Benchmark for Mo3S7Cl4 (P21/c)

### Volume
| source | value | notes |
|---|---|---|
| experiment | 23.80 Å³/atom | diffraction |
| r2SCAN+rVV10 | 23.6 Å³/atom | calculated |